First-principles data

Within PBEsol, monoclinic AlGaO3 (-2% (001) biaxial strain) is found to have a lattice constant a of 11.87 Å, a lattice constant b of 2.940 Å, a lattice constant c of 5.792 Å, a density of 4.891 g/cm³, a mean distance to the nearest neighbour of 1.801 Å and a shortest distance from Al to its first shell of neighbours of 1.756 Å.
YGaAlN3 (Cm) was studied in PBE, where its lattice constant a equals 5.860 Å, its lattice constant b equals 10.26 Å, its lattice constant c equals 5.229 Å, its density equals 4.809 g/cm³, its mean distance to the nearest neighbour equals 1.981 Å and its β of the conventional cell equals 90.09 °.
Within PBE, ordered K0.5Rb0.5Au (Fm-3m, no. 225) is found to have a lattice constant a of 8.225 Å, a density of 6.189 g/cm³, a mean distance to the nearest neighbour of 3.562 Å, a shortest distance from K to its first shell of neighbours of 3.562 Å and a longest distance from K to its first shell of neighbours of 3.562 Å.
Within PBEsol, Al3Ni2Co (P4/mmm, no. 123) (+1% (001) biaxial strain) is found to have a lattice constant a of 2.886 Å, a lattice constant c of 16.94 Å, a density of 6.057 g/cm³, a mean distance to the nearest neighbour of 2.476 Å, a shortest distance from Al to its first shell of neighbours of 2.461 Å and a longest distance from Al to its first shell of neighbours of 2.886 Å.
VTaS5 (Pm, no. 6) was studied in PBEsol, where its lattice constant a equals 4.595 Å, its lattice constant b equals 4.152 Å, its lattice constant c equals 7.353 Å, its density equals 4.645 g/cm³, its mean distance to the nearest neighbour equals 2.286 Å and its β of the conventional cell equals 91.60 °.
Within PBE, ordered Si0.5Ge0.5 (P-3m1, no. 164) (+3% (0001) biaxial strain) is found to have a lattice constant a of 4.070 Å, a lattice constant c of 19.43 Å, a density of 3.600 g/cm³, a mean distance to the nearest neighbour of 2.451 Å, a shortest distance from Si to its first shell of neighbours of 2.444 Å and a longest distance from Si to its first shell of neighbours of 2.478 Å.
LaScBr4Cl2 (Pm) (+0.75% uniaxial strain along [001]) was studied in r²SCAN, where its lattice constant a equals 8.580 Å, its lattice constant b equals 3.781 Å, its lattice constant c equals 8.823 Å, its density equals 3.730 g/cm³, its mean distance to the nearest neighbour equals 2.789 Å and its shortest distance from La to its first shell of neighbours equals 2.807 Å.
Pt10Zn3Sn3 (Amm2) (+2.4% biaxial strain in the (100) plane) was studied in PBEsol, where its lattice constant a equals 7.821 Å, its lattice constant b equals 7.868 Å, its lattice constant c equals 8.274 Å, its density equals 16.33 g/cm³, its mean distance to the nearest neighbour equals 2.681 Å and its shortest distance from Zn to its first shell of neighbours equals 2.611 Å.
TiVCl6 (P-31m) (+0.8% uniaxial strain along [0001]) was studied in PBE+D3(BJ), where its lattice constant a equals 6.130 Å, its lattice constant c equals 5.798 Å, its density equals 2.741 g/cm³, its mean distance to the nearest neighbour equals 2.380 Å, its shortest distance from Ti to its first shell of neighbours equals 2.378 Å and its longest distance from Ti to its first shell of neighbours equals 2.378 Å.
Within PBE, Al2GaB2N5 (R3m, no. 160) (under uniaxial strain of -1.2% in the [0001] direction) is found to have a lattice constant a of 2.946 Å, a lattice constant c of 35.63 Å, a density of 4.005 g/cm³, a mean distance to the nearest neighbour of 1.706 Å, a shortest distance from B to its first shell of neighbours of 1.512 Å and a longest distance from B to its first shell of neighbours of 1.518 Å.
In experiments on unstrained TiZn2 (MgZn2 type (C14), P63/mmc), a = 5.064, c = 8.21 Å (X-ray diffraction). TiZn2 (P63/mmc) (-0.5% uniaxial strain along [11-20]) was studied in PBE, where its lattice constant a equals 5.074 Å, its lattice constant c equals 8.175 Å, its density equals 6.530 g/cm³, its mean distance to the nearest neighbour equals 2.628 Å, its shortest distance from Zn to its first shell of neighbours equals 2.448 Å and its longest distance from Zn to its first shell of neighbours equals 2.953 Å.
ReWSe4 (P21/m, no. 11) (at a pressure of 2 GPa) was studied in PBE+D3(BJ), where its lattice constant a equals 5.863 Å, its lattice constant b equals 3.259 Å, its lattice constant c equals 12.31 Å, its density equals 9.745 g/cm³, its mean distance to the nearest neighbour equals 2.515 Å and its shortest distance from W to its first shell of neighbours equals 2.514 Å.
Ti3SrBa2O9 (Cmmm, no. 65) was studied in PBE, where its lattice constant a equals 5.649 Å, its lattice constant b equals 16.93 Å, its lattice constant c equals 3.991 Å, its density equals 5.654 g/cm³ and its mean distance to the nearest neighbour equals 2.154 Å.
In experiments on TiO (C2/m), a = 9.342 Å (polycrystal, powder XRD, on the paper's own axes) and the density is 4.93 g/cm³ (α, monoclinic, theoretical density). Within PBE, monoclinic titanium(II) oxide (C2/m, no. 12) is found to have a lattice constant a of 9.335 Å, a lattice constant b of 4.169 Å, a lattice constant c of 5.849 Å, a density of 4.881 g/cm³, a mean distance to the nearest neighbour of 2.046 Å and a β of the conventional cell of 107.3 °.
When GeF2 (P212121) is measured, a = 4.682, b = 5.158, c = 8.312 Å (diffraction, on the paper's own axes). When unstrained GeF2 (orthorhombic, P212121) is measured, the density is 3.64 g/cm³ (298 K). Within rev-vdW-DF2, germanium(II) fluoride (P212121, no. 19) (-0.5% (100) biaxial strain) is found to have a lattice constant a of 4.600 Å, a lattice constant b of 5.167 Å, a lattice constant c of 7.918 Å, a density of 3.905 g/cm³, a mean distance to the nearest neighbour of 1.909 Å and a shortest distance from F to its first shell of neighbours of 1.902 Å.
NiPtGe2 (P21/m, no. 11) (+1% (001) biaxial strain) was studied in PBE, where its lattice constant a equals 5.575 Å, its lattice constant b equals 3.679 Å, its lattice constant c equals 6.040 Å, its density equals 10.70 g/cm³, its mean distance to the nearest neighbour equals 2.427 Å and its shortest distance from Ge to its first shell of neighbours equals 2.362 Å.